Cd4HgZnSe6 (P3m1), Ag substituting for Cd (site 3 of 4), 1 in 16 by PBEsol (remark: doubtful: the moment doesn't fit the electron count, so bands are partly filled on this k-mesh) → M<sub>tot</sub> per cell 0.553 μ_B, largest local magnetic moment (spin contribution) 0.066 μ_B
Au<sub>6</sub>Ca<sub>2</sub>Sb, (10-10)-oriented film, thickness t ≈ 11 Å (ordered-cell indices), Ag substitution at the outermost Au sites by HSE12s → calculated energy band gap 0.00 eV
Ga<sub>3</sub>NiSi<sub>2</sub>Y<sub>3</sub>(10-10) surface (P-62m, no. 189), 11.8 Å slab by r2SCAN → mean distance to the closest neighbouring atom 2.646 angstrom, z<sub>max</sub> − z<sub>min</sub> of the slab's atomic positions 10.53 angstrom, minimum interatomic distance 2.537 angstrom
Ag<sub>4</sub>Cu<sub>3</sub>(001) surface (C2/m, no. 12), 7.5 Å slab by EAM (force field) → surface energy 1.00 J m-2
La3Co2Ge4 (C2/m), As substituting for Ge (3-fold site), 1 in 12 by LDA → average DOS within approximately ±0.4 eV of the Fermi level 0.677 states/eV per atom
La<sub>2</sub>NiY (Pnma, no. 62), neutral interstitial lanthanum (La<sub>i</sub>), supercell size: 32 atoms, reference: pure elements by r2SCAN → ΔE<sub>f</sub> 1.89 eV
Sr2Pt3AgAl4 (P-4m2) by r2SCAN → a 4.468 angstrom, c-axis length 10.12 angstrom
MnNb<sub>2</sub>Pd (P4/mmm, no. 123) by r2SCAN → average DOS within approximately ±0.2 eV of the Fermi level 0.603 states/eV per atom, ⟨v<sub>F</sub>⟩ 3.710 10⁵ m/s
Au<sub>7</sub>Ni (Fm-3m, no. 225), platinum-for-gold substitution (PtAu) (next to 10 Au and 2 Ni), substituted fraction x = 1/28 by AM05 (remark: doubtful) → average DOS within approximately ±0.4 eV of the Fermi level 0.556 states/eV per atom
CsScS2 (P63/mmc), (11-20) surface, 7.7 Å film by HSE06 → calculated energy band gap 3.23 eV
CASN (P2<sub>1</sub>, no. 4) by optB86b-vdW → calculated smallest direct gap 3.386 eV; vs observed: CaAlSiN3 (alloy, Cmc21): band gap = 5.0 eV
AlBaGa<sub>3</sub>(100) surface (I4mm, no. 107), 9.1 Å slab by HSE06 → calculated energy band gap 0.00 eV
Li<sub>2</sub>O<sub>3</sub>Re (R-3c, no. 167), neutral interstitial lithium (Li<sub>i</sub>), supercell size: 48 atoms, reference: pure elements by PET-OMat-S (machine-learned potential) → ΔE<sub>f</sub> 1.19 eV
Nb2Mn3Al (P63/mmc) by PBEsol → net magnetization 0.27 Bohr magnetons per atom
MoS<sub>7</sub>SeTa<sub>3</sub> (R3m, no. 160), neutral selenium-on-tantalum antisite defect (SeTa) (site 3 of 3), 36 atoms/cell by rVV10 → average DOS within approximately ±0.4 eV of the Fermi level 0.388 states/eV per atom
GeMo<sub>5</sub>Nb<sub>6</sub>(001) surface (Immm, no. 71), 20.3 Å slab by PBEsol → surface energy 2.99 J m-2
MoPd<sub>6</sub>Zn (P4/mmm, no. 123), neutral molybdenum-on-zinc antisite defect (MoZn), supercell size: 32 atoms, reference: pure elements by GAM (remark: doubtful: it includes the strain energy of another functional's geometry) → ΔE<sub>f</sub> 2.86 eV
ordered WS<sub>1.5</sub>Se<sub>0.5</sub> (P2<sub>1</sub>/m, no. 11) by r2SCAN+D3(BJ) → enthalpy of formation -0.89 eV atom⁻¹
Y3Pt2AuZn3 (P-62m) by r2SCAN+SOC → average DOS within approximately ±0.2 eV of the Fermi level 0.635 states/eV per atom
Ag<sub>2</sub>Ta<sub>3</sub> (Fmmm, no. 69) by PBEsol (remark: doubtful: it relaxed to a cell whose proportions differ from the given one's by over 8%) → elastic tensor component C<sub>33</sub> 249.8 GPa, elastic tensor component C<sub>44</sub> 88.50 GPa, Poisson's ratio ν<sub>H</sub> in the Hill approximation 0.323, longitudinal acoustic velocity (polycrystalline average) 4.349 km/s, transverse wave speed c<sub>T</sub> in a polycrystalline solid 2.223 km/s, Debye temperature from elastic constants 287.5 K
SbY<sub>2</sub>, (001)-oriented film, ca. 8 Å thick by LDA+U → average DOS within approximately ±0.2 eV of the Fermi level 0.863 states/eV per atom
CaGe<sub>2</sub>MnRu (I-4m2, no. 119) by r2SCAN (remark: doubtful: it includes the strain energy of another functional's geometry) → enthalpy of formation -0.53 eV atom⁻¹
HfSe<sub>6</sub>TaTi (P3m1, no. 156), neutral vacancy on the selenium sublattice (VSe) (site 4 of 6), 36 atoms/cell by rVV10 → average DOS within approximately ±0.4 eV of the Fermi level 0.355 states/eV per atom
Cu<sub>4</sub>MnS<sub>5</sub>(100) surface (I-4, no. 82), 4.0 Å slab by vdW-DF2 → work function φ 5.55 eV
AuInLaSr (F-43m, no. 216), barium-for-lanthanum substitution (BaLa), substituted fraction x = 1/8 by WC → average DOS within approximately ±0.4 eV of the Fermi level 0.684 states/eV per atom
barium hexafluorostannate(001) surface (Fm-3m, no. 225), 9.1 Å slab by HSE06 → mean distance to the closest neighbouring atom 2.040 angstrom, z<sub>max</sub> − z<sub>min</sub> of the slab's atomic positions 8.613 angstrom, minimum interatomic distance 1.914 angstrom
Cu<sub>2</sub>S<sub>3</sub>SeSiZn(010) surface (Cm, no. 8), 11.1 Å slab by r2SCAN+D3(BJ) → valence band maximum below the vacuum level 5.67 eV
Hf<sub>2</sub>MoSi<sub>2</sub>Ta (Pmc2<sub>1</sub>, no. 26), neutral molybdenum-on-hafnium antisite defect (MoHf) (9-fold site), 24 atoms/cell by r2SCAN+SOC → average DOS within approximately ±0.4 eV of the Fermi level 0.347 states/eV per atom
AsFrH(010) surface (C2/m, no. 12), 11.5 Å slab by r2SCAN → valence band maximum below the vacuum level 2.01 eV
MnSe<sub>4</sub>Sn (P2/m, no. 10), two-dimensional crystal, 1 ML by PBEsol+SOC → net magnetization 0.48 Bohr magnetons per atom
lanthanum sulfide (Fddd, no. 70) by PET-OMat-S+D3(BJ) (machine-learned potential) → enthalpy of formation -2.20 eV atom⁻¹; vs observed: La2.667S4 (alloy, I-43d): formation enthalpy = -1573 kJ/mol (experimental value quoted from earlier thermochemical work)
Ge<sub>5</sub>Ni<sub>2</sub>Pt<sub>6</sub>Si<sub>3</sub>Sr<sub>4</sub> (Fmm2, no. 42) by PBEsol → enthalpy of formation -0.79 eV atom⁻¹